DFT results

GaBNP (P3m1) was studied in PET-OMAD-S (machine-learned potential) (remark: without LO-TO splitting), where its top optical phonon equals 1036 cm⁻¹. monoclinic FOSr (C2/m) was studied in SevenNet-0 (machine-learned potential) (remark: without LO-TO splitting), where its top optical phonon equals 810 cm⁻¹. BaMgAgGe2 (I-4m2) was studied in PET-OMAD-S (machine-learned potential) (remark: without LO-TO splitting), where its top optical phonon equals 244 cm⁻¹. orthorhombic Ca₂Ni₂Zn (Immm) (+1.6% biaxial strain in the (100) plane) was studied in PBEsol (remark: without LO-TO splitting), where its top optical phonon equals 223 cm⁻¹. tetragonal ordered Ba₀.₈Sr₀.₂O (I4/m) was studied in PBEsol (remark: without LO-TO splitting), where its top optical phonon equals 301 cm⁻¹. NbPd4 (I4/m) (-0.5% biaxial strain in the (001) plane) was studied in PBEsol (remark: without LO-TO splitting), where its top optical phonon equals 204 cm⁻¹. Within SevenNet-0 (machine-learned potential), rhombohedral AlGa₂InSb₄ (R3m) (remark: without LO-TO splitting) is found to have a top optical phonon of 279 cm⁻¹. Within SevenNet-0 (machine-learned potential), β-MoNi₄ (+1.5% biaxial strain in the (001) plane) (remark: without LO-TO splitting) is found to have a top optical phonon of 242 cm⁻¹. Within PBEsol, tetragonal As₂CdK₂Mg (P4̄m2) (remark: without LO-TO splitting) is found to have a top optical phonon of 259 cm⁻¹. Measurements on unstrained SiC (3-layer polytype, F-43m) find a highest zone-centre phonon of 795 cm⁻¹ (Raman). Within PBEsol, 8H-carborundum (-1.5% uniaxial strain along [0001]) (remark: without LO-TO splitting) is found to have a top optical phonon of 962 cm⁻¹. Within HSE06, tetragonal Ag₂Ca₃Zn (P4/mmm) (remark: without LO-TO splitting) is found to have a top optical phonon of 151 cm⁻¹. Within SOGGA, LaAg2Ga2 (I4/mmm) (remark: without LO-TO splitting) is found to have a top optical phonon of 231 cm⁻¹. trigonal BaCa₂O₂SrTe₂ (P3m1) (+3.6% biaxial strain in the (0001) plane, other dimensions held) was studied in PBEsol (remark: without LO-TO splitting), where its top optical phonon equals 530 cm⁻¹. Within PBEsol, WRu3Si4 (R3) (+2.25% shear strain between [11-20] and [1-100]) (remark: without LO-TO splitting) is found to have a top optical phonon of 443 cm⁻¹. Within r²SCAN, monoclinic Br₆LaRb₃ (C2/m) (on the lattice of Rb3LaCl6) (remark: without LO-TO splitting) is found to have a top optical phonon of 195 cm⁻¹. Within r²SCAN, tetragonal Br₅Cs₂MoO (I4mm) (remark: without LO-TO splitting) is found to have a top optical phonon of 978 cm⁻¹. As measured, unstrained GeO2 (P3121) has a highest zone-centre phonon of 960 cm⁻¹ (Raman). hexagonal germanium(IV) oxide (+6.75% shear strain between [1-100] and [11-20]) was studied in PBEsol (remark: without LO-TO splitting), where its top optical phonon equals 904 cm⁻¹. Within PBEsol, rhombohedral NiRuSn₄ (R3̄m) (remark: without LO-TO splitting) is found to have a top optical phonon of 183 cm⁻¹. Within PBEsol, orthorhombic Al₂GaP₃ (Imm2) (remark: without LO-TO splitting) is found to have a top optical phonon of 440 cm⁻¹. Within HSE06, AlB2-type MgB2 (P6/mmm) (remark: without LO-TO splitting) is found to have a top optical phonon of 734 cm⁻¹. Within r²SCAN, orthorhombic O₄SnZr (Cmmm) (remark: without LO-TO splitting) is found to have a top optical phonon of 765 cm⁻¹. tetragonal AgGaSe₄Si (I4̄) was studied in r²SCAN (remark: without LO-TO splitting), where its top optical phonon equals 420 cm⁻¹. Within SOGGA, tetragonal InMgPt₂ (P4/mmm) (remark: without LO-TO splitting) is found to have a top optical phonon of 328 cm⁻¹. Within PBEsol, half-Heusler TiPtGe (F-43m) (-1.6% biaxial strain in the (001) plane) (remark: without LO-TO splitting) is found to have a top optical phonon of 258 cm⁻¹. Within r²SCAN, tetragonal Mn₂ScSi₂ (I4/mmm) (on the lattice of ErMn2Si2) (remark: doubtful; without LO-TO splitting) is found to have a top optical phonon of 386 cm⁻¹. zinc-blende BeS (F-43m) (+1% biaxial strain in the (110) plane) was studied in r²SCAN (remark: without LO-TO splitting), where its top optical phonon equals 558 cm⁻¹. L12 TaCo3 (Pm-3m) (+2.4% biaxial strain in the (111) plane) was studied in PET-MAD-S 1.6 (machine-learned potential) (remark: without LO-TO splitting), where its top optical phonon equals 259 cm⁻¹. hexagonal GeInSb (P6₃mc) was studied in HSE06 (remark: without LO-TO splitting), where its top optical phonon equals 181 cm⁻¹. Experiment gives unstrained Ga2O3 (β, C2/m) a highest zone-centre phonon of 763 cm⁻¹ (298 K, Ag(10), highest Raman-active mode). Rh2O3(II)-type gallium sesquioxide (+2% uniaxial strain along [001], other dimensions held) was studied in PBEsol (remark: without LO-TO splitting), where its top optical phonon equals 678 cm⁻¹. Within PET-OMat-S (machine-learned potential), tetragonal Ta₄VW (P4/mmm) (remark: without LO-TO splitting) is found to have a top optical phonon of 201 cm⁻¹. Within r²SCAN, monoclinic calcium disulphide (C2/c) (remark: without LO-TO splitting) is found to have a top optical phonon of 454 cm⁻¹. Within PET-OMat-S (machine-learned potential), B2 AlIr (remark: without LO-TO splitting) is found to have a top optical phonon of 279 cm⁻¹.